DFT-LDA predicts that a neutral Se antisite on the Mo site in a sheet of molybdenum(IV) selenide (MoSe$_{2}$) (36-atom cell) has an electron affinity (EA) of 5.02 eV. r2SCAN meta-GGA predicts that the (001) surface of Sr$_{2}$PdO$_{3}$ (Immm) (12.7 Å film) has an electron affinity (EA) of 2.33 eV. PBEsol+D3(BJ) predicts that the (10-11) surface of SnGe$_{2}$ (P-3m1) (10.3 Å film, hydrogen-capped) has an electron affinity (EA) of 4.31 eV. r2SCAN meta-GGA predicts that the (001) surface of scheelite hafnium germanate (7.9 Å film) has an electron affinity (EA) of 3.91 eV. DFT-LDA gives an ultrathin sheet of tungstenite (tungsten(IV) sulfide) (P6$_{3}$/mmc) (2 layers) an electron affinity (EA) of 4.17 eV. In the lab, WS2 (R3m) shows an electron affinity of 3.62 eV (film, 1 layer, inverse photoemission with UPS). SCAN gives the (11-20) surface of ScAlSb$_{2}$ (R3m) (6.7 Å film) (remark: doubtful: the cell's symmetry or starting geometry may have kept it from a lower structure) an electron affinity (EA) of 4.41 eV. r2SCAN meta-GGA gives the (100) surface of NbVO$_{5}$ (Pmn2$_{1}$) (3.7 Å film) an electron affinity (EA) of 4.70 eV. GGA-PBEsol predicts that a (11-20) slab of K$_{2}$PtC$_{2}$ (about 10 Å thick (on the ordered crystal's own axes)) has an electron affinity (EA) of 1.75 eV. GGA-PBEsol predicts that an ultrathin sheet of ordered AlTe$_{0.5}$Se$_{0.5}$ (remark: doubtful) has an electron affinity (EA) of 3.74 eV. GGA-PBEsol gives the (11-20) surface of CuPt-ordered In$_{0.5}$Ga$_{0.5}$Sb (4.4 Å film) an electron affinity (EA) of 3.59 eV. DFT-LDA gives the (110) surface of K$_{2}$NaCl$_{3}$ (I4/mmm) (9.3 Å film) an electron affinity (EA) of 1.89 eV. GGA-PBE gives the (010) surface of Al$_{5}$GaSb$_{6}$ (Cm) (6.6 Å film) an electron affinity (EA) of 4.75 eV. GGA-PBEsol gives the (10-10) surface of ZrHfC2 (R-3m) (3.8 Å film) an electron affinity (EA) of 3.26 eV. r2SCAN meta-GGA gives the (10-10) surface of wurtzite CdO (P63mc) (6.2 Å film) an electron affinity (EA) of 5.12 eV. PBE+D4 gives the (110) surface of CsCl-type rubidium iodide (12.3 Å film) an electron affinity (EA) of 1.70 eV. Measurements on RbI (Fm-3m) find an electron affinity of 1.2 eV. r2SCAN meta-GGA predicts that the (10-10) surface of wurtzite BP (P63mc) (8.3 Å film) has an electron affinity (EA) of 4.40 eV. DFT-LDA gives the (100) surface of TiO2(B) (C2/m) (11.6 Å film) (remark: doubtful: the cell's symmetry or starting geometry may have kept it from a lower structure) an electron affinity (EA) of 4.79 eV. In the lab, TiO2 (rutile, P42/mnm) shows an electron affinity of 4 eV. GGA-PBE gives the (100) surface of monoclinic GaAlO3 (C2/m) (5.8 Å film) an electron affinity (EA) of 3.65 eV. PW91 gives the (11-20) surface of GaAlP2 (P3m1) (7.8 Å film) an electron affinity (EA) of 3.69 eV. LAK gives an ultrathin sheet of BiSb$_{3}$Se$_{4}$Te$_{2}$ (remark: doubtful) an electron affinity (EA) of 4.81 eV. PBE+D3(BJ) gives the (0001) surface of beta-Si3N4 (P63/m) (5.9 Å film) an electron affinity (EA) of 3.88 eV. Experimentally, Si3N4 (amorphous) has an electron affinity of 2.1 eV. r2SCAN meta-GGA predicts that the (11-20) surface of PbHgS$_{2}$ (R3m) (4.1 Å film) has an electron affinity (EA) of 3.23 eV. LAK predicts that the (010) surface of orthorhombic magnesium silicon nitride (Pna2$_{1}$) (13.0 Å film) has an electron affinity (EA) of 2.25 eV. HSE06@PBE gives the (010) surface of disilicon dinitride oxide (Si$_{2}$N$_{2}$O) (Cmc2$_{1}$) (11.1 Å film) an electron affinity (EA) of 2.99 eV. GGA-PBEsol predicts that the (10-10) surface of PbCdTe$_{2}$ (R-3m) (7.8 Å film) has an electron affinity (EA) of 4.14 eV. GGA-PBEsol predicts that the (100) surface of ordered ZnS$_{0.8}$Se$_{0.2}$ (Imm2) (7.7 Å film) has an electron affinity (EA) of 3.63 eV. GGA-PBEsol predicts that the (0001) surface of α-quartz germanium oxide (9.5 Å film) has an electron affinity (EA) of 4.90 eV. r2SCAN+rVV10 gives an ultrathin sheet of Pb$_{5}$SnO$_{6}$ (Pm) (1 layer) (remark: doubtful) an electron affinity (EA) of 1.67 eV. PBE0@PBE predicts that the (001) surface of monoclinic indium orthoniobate (10.4 Å film) has an electron affinity (EA) of 3.34 eV. PBE0@PBE predicts that the (100) surface of Al4N3F3 (C2) (16.2 Å film) has an electron affinity (EA) of 2.40 eV. r2SCAN meta-GGA gives the (100) surface of O'3-NaNiO2 (C2/m) (10.1 Å film) an electron affinity (EA) of 5.60 eV. r2SCAN meta-GGA predicts that the (100) surface of Pb4SnSe5 (I4/mmm) (4.4 Å film) has an electron affinity (EA) of 3.28 eV.